Compound; Space group; System; Theory; Remark; Result; experimental value
Sb2SeTe2; -; sheet, +4.8% biaxial strain in its plane; PBE; -; "strain-induced change in total energy 32.70 meV per atom; average in-plane stress (tensile positive) 3.198 N/m"; -
ThPt2Si2; I4/mmm; -3.6% biaxial strain in the (100) plane; PET-MAD-S 1.6 (machine-learned potential); without LO-TO splitting; highest optical phonon frequency at Γ 482 1/cm; -
Nb4IrCu3; P4/mmm; -; RPBE; -; wavenumber of the lowest-lying optical phonon at the Brillouin zone centre (negative if imaginary) 99.21 1/cm; -
TiMoN2; P4/mmm; -; LDA; -; compression modulus 351 GPa; -
Na4B2O5; C2/c; -1% biaxial strain in the (100) plane; LDA; -; theoretical Eg^dir 3.555 eV; -
TeSe5; C2; at 4.5 GPa; PET-OMAD-S+D3(BJ) (machine-learned potential); without LO-TO splitting; highest optical phonon frequency at Γ 226 1/cm; -
cassiterite (SnO2); -; -; PW91; -; theoretical VBM–CBM gap 0.63 eV; band gap = 3.5 eV (rutile)
NaBaIn3P4; P-43m; -; MACE-MPA-0+D3(BJ) (machine-learned potential); -; wavenumber of the lowest-lying optical phonon at the Brillouin zone centre (negative if imaginary) 49.58 1/cm; -
cubic LaAlO3; Pm-3m; -; LDA; -; atomic volume 10.5 Å3/atom; volume = 11.11 Å³/atom (diffraction)
PbI2; -; isolated sheet, +2% biaxial strain in its plane; PBE0@PBE; -; theoretical Eg^dir 4.267 eV; -
Ba2ZrTiO6; Fm-3m; +1% uniaxial strain along [110]; PBEsol; -; atomic volume 13.6 Å3/atom; -
PbCdTe2; P3m1; -; PBEsol; -; effective mass of electrons 0.30 mₑ; -